| Crystal | Symmetry | System | experiment | Functional | Remark | Result |
|---|---|---|---|---|---|---|
| hexagonal close-packed Ru | - | neutral monovacancy, 36-atom cell | - | DFT-PBE | - | electronic density of states near the Fermi level (within about 0.4 eV) 0.902 states/eV per atom |
| L12 ZnPt3 | - | (111) facet, 8.9 Å film | - | DFT-PBEsol | - | average nearest-neighbour interatomic distance 2.701 Å; film thickness (nucleus to nucleus) 6.815 Å; smallest interatomic separation 2.691 Å |
| Nb2Ta3 | C2/m | - | - | DFT-PBEsol | doubtful: it includes the strain energy of another functional's geometry | ΔH_f 0.0 eV per atom |
| AgCuI2 | P-4m2 | - | - | GFN1-xTB (tight binding) | - | polycrystalline shear modulus in the Voigt-Reuss-Hill approximation 12.45 GPa; Young's modulus E in the Hill approximation 34.33 GPa; highest Gamma-point phonon wavenumber of the calculated cell 177.4 cm⁻¹ |
| Li4H8O4Br3Cl | Pm | Ni substitutional on Li (site 3 of 3), 12.5% Ni | - | DFT-HSE06 | - | computed E_gap (HOMO-LUMO) 2.876 eV; total spin magnetic moment of the cell 1 Bohr magnetons; maximum atom-resolved spin moment 0.932 Bohr magnetons |
| MoWO6 | Amm2 | two-dimensional (2D) nanosheet, 3 layers | - | rev-vdW-DF2 | doubtful | vacuum work function 8.9 eV |
| trigonal Y2O2S | - | - | band gap 4.6 eV | HSE06@PBE | - | computed E_gap 4.2 eV |
| InSc2N3 | I4/mmm | - | - | DFT-PBE | - | lattice constant a 3.236 Å; lattice parameter c 13.83 Å; density 5.657 g/cm^3; average nearest-neighbour interatomic distance 2.238 Å; smallest interatomic separation 2.213 Å |
| Au2O3 | Fdd2 | (010) facet, 9.6 Å film | - | DFT-PBEsol | - | ionization potential (IP) 6.6 eV |
| GaInN2 | C2/m | - | - | r²SCAN+D3(BJ) | - | c44 117.3 GPa; ν (Hill average) 0.279; speed of sound (longitudinal, polycrystalline) 6.692 km s⁻¹; v_t (polycrystal) 3.707 km s⁻¹; elastic-constant Debye temperature T_D 555.1 K |
| GaAuLi2 | F-43m | (110) facet, 4.4 Å film | - | r²SCAN+D3(BJ) | doubtful | vacuum work function 3.1 eV |
| Cs2Te | Pnma | (010) facet, 8.6 Å film | bulk Cs2Te (Pnma): band gap 3.3 eV | PBE0@PBE | - | computed smallest direct gap 2.822 eV |
| Pt4SSe7 | - | Sb substituting for Pt (site 1 of 3) in a sheet, 1 in 8 | - | SevenNet-0 (machine-learned potential) | - | substitution energy E_sub 0.6 eV |
| SrCuSb | P63/mmc | neutral Cu vacancy, 24-atom cell, from the pure elements | - | WC | doubtful: it includes the strain energy of another functional's geometry | E_f 0.1 eV |
| MoWSTe3 | P3m1 | neutral Mo monovacancy, 24-atom cell, from the pure elements | - | r²SCAN+rVV10 | doubtful: it includes the strain energy of another functional's geometry | E_f 3.2 eV |
| RuW | R-3m | (11-20) facet, 5.5 Å film | - | r²SCAN+SOC | - | electronic density of states near the Fermi level (within about 0.2 eV) 1.047 states/eV per atom |
| MoW2O9 | P-3m1 | - | - | DFT-PBEsol | - | ΔH_f -2.1 eV per atom |
| willemite-II Si3N4 | - | C substitutional on N, 1 in 16 | - | DFT-PBE | - | substitution energy E_sub 3.0 eV |
| TiZrN2 | R-3m | (11-20) facet, 9.4 Å film | - | DFT-PBE | doubtful | electronic density of states near the Fermi level (within about 0.2 eV) 0.369 states/eV per atom |
| Cu3Sb | - | thin (100)-oriented layer, about 9 Å thick, with Ag for the outermost Cu | - | optB88-vdW | - | electronic density of states near the Fermi level (within about 0.2 eV) 0.305 states/eV per atom |
| ZnBe2F6 | C222 | - | - | PBE+D3(BJ) | - | CBM effective mass 0.75 m0 |
| Nb5CN4 | I4/m | (001) surface, 6.6 Å film | - | DFT-PBE | - | average nearest-neighbour interatomic distance 2.146 Å; film thickness (nucleus to nucleus) 4.888 Å; smallest interatomic separation 2.061 Å |
| ScGe2SbTe5 | P3m1 | neutral Ge-on-Te antisite (next to 6 Ge), 36-atom cell, from the pure elements | - | DFT-PBEsol | doubtful: it includes the strain energy of another functional's geometry | E_f 1.5 eV |
| GaInPSb | R3m | (11-20) facet, 6.4 Å film | - | PET-OMat-S (machine-learned potential) | - | γ_surf 0.3 J m⁻² |
| GeSSe | P-3m1 | neutral S antisite on the Ge site (next to 6 Se), 54-atom cell, from the pure elements | - | PBE+D3(BJ) | - | E_f 1.1 eV |
| GaAlO3 | R-3 | - | GaAlO3 (alloy, R-3c): band gap 6.45 eV (film, XPS energy-loss onset) | MS2 | - | computed smallest direct gap 4.528 eV |
| Pd3CaO4 | Pm-3n | neutral Ca monovacancy, 32-atom cell, from the pure elements | - | DFT-PBEsol | - | E_f 6.3 eV |
| GaAl4P5 | I-4 | - | - | SevenNet-0 (machine-learned potential) | - | incompressibility 82 GPa |
| Mo3WSeTe7 | Pm | two-dimensional (2D) nanosheet, 2 layers | - | PBE+D3(BJ) | - | average nearest-neighbour interatomic distance 2.703 Å; thickness between the outermost atoms 23.93 Å; average layer spacing d_avg 13.30 Å |
| TaNbO5 | P21/m | - | - | DFT (LDA) | doubtful: it includes the strain energy of another functional's geometry | ΔH_f -3.1 eV per atom |
| Tl4O3 | P21/m | two-dimensional (2D) nanosheet, 2 layers | - | rev-vdW-DF2 | - | average nearest-neighbour interatomic distance 2.379 Å; thickness between the outermost atoms 18.00 Å; average layer spacing d_avg 10.41 Å |
| L10 NiFe | P4/mmm | (110) surface, 7.0 Å film | - | DFT-r2SCAN | - | vacuum work function 4.6 eV |